Calculated properties

DFT-r2SCAN run on Rh2Ti (Cmmm) finished: n(Ti 3d) per atom summed over filled states = 2.7, DOS-weighted average of E − EF over occupied Ti 3d states = -2.35 eV, n(Rh 4d) per atom summed over filled states = 8.3, DOS-weighted average of E − EF over occupied Rh 4d states = -2.83 eV
r2SCAN+rVV10 run on Ra2Cu2NpSe5 (C2/m) finished: electric field gradient Vzz at Ra = -12.8 ×10²¹ V/m², radium electric field gradient (EFG) asymmetry parameter = 0.47, electric field gradient Vzz at Cu = 1.60 ×10²¹ V/m², copper electric field gradient (EFG) asymmetry parameter = 0.34, magnitude of the Cu quadrupole coupling constant = 8.49 MHz, Cu NQR frequency ν_NQR (highest line) = 4.32 MHz
DFT-r2SCAN run on IrSiY (P2_1/c) finished: real dielectric function ε1(633 nm) = 5.6, optical dielectric constant (imaginary part, 633 nm) = 20
DFT-r2SCAN run on Ti2RhPt6 (C2/m) finished: mean Bader charge on titanium atoms = 1.64 e, mean Bader charge on rhodium atoms = -0.23 e, mean Bader charge on platinum atoms = -0.51 e
DFT-r2SCAN run on AuIn2La3 (P4/mmm) finished: reflection dip wavelength λ_dip = 720 nm, reflectivity at the dip = 58 %
DFT-r2SCAN run on CoFeNiPt (Pmmm) finished: total magnetic moment per atom = 1.5 μ_B/atom; vs experimental value: CoFeNiPt (alloy, Fm-3m): saturation moment per atom = 1.452 μB (50 K, isothermal magnetization)
DFT-r2SCAN run on AmO8Sr6 (Fm-3m) finished: total magnetic moment per atom = 0.3 μ_B/atom
DFT-r2SCAN run on Li3S8Tm3Zr (R-3m) finished: Zr–S nearest-neighbor distance = 2.58 Å, Tm–S nearest-neighbor distance = 2.68 Å, Li–S nearest-neighbor distance = 2.69 Å
r2SCAN+U run on GdCr3(BO3)4 (gadolinium chromium borate) (R32) finished: site-resolved magnetic moment (Gd) = 6.90 μB, site-resolved magnetic moment (Cr) = 2.44 μB
r2SCAN+rVV10 run on C12H11Cl2N5O2 (P-1) finished: hole effective mass along the a axis = 2.9 m_e
r2SCAN+rVV10 run on Ag2BaLaSb2 (P-3m1) finished: n(Ag 4d) per atom summed over filled states = 9.8, DOS-weighted average of E − EF over occupied Ag 4d states = -5.69 eV, n(Sb 5s) per atom summed over filled states = 1.6, DOS-weighted average of E − EF over occupied Sb 5s states = -10.03 eV, n(Sb 5p) per atom summed over filled states = 4.2, DOS-weighted average of E − EF over occupied Sb 5p states = -2.94 eV
r2SCAN+rVV10 run on OsP4Rb6 (P6_3mc) finished: unsigned on-site spin magnetic moment (Os, w/ SOC) = 0.52 μB
DFT-r2SCAN run on Au2S (Pn-3m) finished: electron DOS effective mass = 0.50 m_e, effective DOS Nc (T = 300 K) = 8.8e+18 cm^-3, gap to the next-higher conduction band = 0.00 eV, hole mass = 1.5 m_e, effective hole mass for density of states calculations = 3.9 m_e, hole effective density of states (Nv) at room temperature = 1.9e+20 cm^-3
DFT-r2SCAN run on Ag2La3Si4Zn2 (Immm) finished: reflectivity for light of wavelength 450 nm = 48 %, reflectivity for light of wavelength 550 nm = 45 %, reflectivity for light of wavelength 633 nm = 46 %, reflectivity for light of wavelength 650 nm = 46 %
DFT-r2SCAN run on La4Pt3Rh (Pmm2) finished: reflectivity for light of wavelength 450 nm = 48 %, reflectivity for light of wavelength 550 nm = 49 %, reflectivity for light of wavelength 633 nm = 48 %, reflectivity for light of wavelength 650 nm = 48 %
DFT-r2SCAN run on Ni5Ga2Ge (I4/mmm) finished: width of the hyperbolic region = 0.00 eV, mean imaginary part of the interband dielectric function from 800 to 2500 nm = 53
DFT-r2SCAN run on Ca2N4NpY (P2/m) finished: unsigned on-site spin magnetic moment (Np, w/ SOC) = 1.76 μB, total spin mag. moment incl. SO coupling = 1.90 μB per formula unit
DFT-r2SCAN run on B3BiS6 (P1) finished: energy above the hull (EAH) = 92 meV atom⁻¹, cohesive energy of the solid = 4.25 eV/atom, crystal density = 4.11 g/cm^3, heat of formation with spin-orbit effects included = -0.366 eV/atom
r2SCAN+U run on La3Ti2O7 (Fmmm) finished: G-modulus = 44.7 GPa, Young modulus = 123 GPa, Poisson's ratio ν = 0.38, crystal density = 6.47 g/cm^3, bulk modulus under hydrostatic loading = 167 GPa, elastic anisotropy index Aᵁ = 4.1
DFT-r2SCAN run on O6Pb2TaTl (C2/m) finished: hole effective mass along the b axis = 0.88 m_e, hole effective mass along [10−1] = 1.1 m_e, hole effective mass at 21 degrees from the direction perpendicular to the ab plane = 3.1 m_e
r2SCAN shifted to the HSE06 gap run on SrCu2F11 (I4/mcm) finished: n∞ = 1.97, high-frequency dielectric constant = 3.88, real refractive index (589 nm) = 2.26, Δn(λ → ∞) = 0.366, Δn at 589 nm = 0.631, optical absorption edge at 1 μm⁻¹ (direct transitions only) = 2.53 eV
DFT-r2SCAN run on O5SiTiZn (Cc) finished: K0 = 133 GPa
r2SCAN+U run on SrCo(SeO4)2 (R-3) finished: n(Co 3d) per atom summed over filled states = 7.2, VBM-referenced center of mass of the occupied Co 3d partial DOS = -2.18 eV, n(Se 4p) per atom summed over filled states = 1.4, VBM-referenced center of mass of the occupied Se 4p partial DOS = -6.14 eV, n(O 2p) per atom summed over filled states = 4.9, VBM-referenced center of mass of the occupied O 2p partial DOS = -3.05 eV
r2SCAN+U+rVV10 run on Cl6CrSrTl (P-31c) finished: unsigned on-site spin magnetic moment (Cr, w/ SOC) = 2.76 μB
r2SCAN+rVV10 run on Cl4I2K2Tc (C2/m) finished: mean Bader charge on potassium atoms = 0.87 e, mean Bader charge on technetium atoms = 1.49 e, mean Bader charge on iodine atoms = -0.41 e, mean Bader charge on chlorine atoms = -0.61 e
r2SCAN shifted to the HSE06 gap run on NaLi2BeF6 (C2/c) finished: n(589 nm) at 27° from c = 1.30, index of refraction for b-polarized light (589 nm) = 1.30, RI at 589 nm (vibration direction 55° from a) = 1.56
DFT-r2SCAN run on Sc2Zn3Zr3 (Immm) finished: Sc–Zn nearest-neighbor distance = 2.82 Å, Zr–Zn nearest-neighbor distance = 2.87 Å
DFT-r2SCAN run on LaHf2Rh2 (I4/mmm) finished: real dielectric function ε1(633 nm) = 0.44, optical dielectric constant (imaginary part, 633 nm) = 21
DFT-r2SCAN run on IrS6Ti3 (R-3) finished: color coordinate L* = 66, CIELAB a* = 7, yellowness (b*) = 5, colour coordinate C* (CIELAB) = 9
r2SCAN+rVV10 run on AgAuIn2S4 (I-42m) finished: crystal density = 5.74 g/cm^3
DFT-r2SCAN run on cotunnite-type calcium difluoride finished: bulk modulus under hydrostatic loading = 84.8 GPa; vs experimental value: bulk modulus = 74.5 GPa (PbCl2 type)
DFT-r2SCAN run on AsLaPdRhSb (P4/nmm) finished: real dielectric function ε1(633 nm) = 2.0, optical dielectric constant (imaginary part, 633 nm) = 11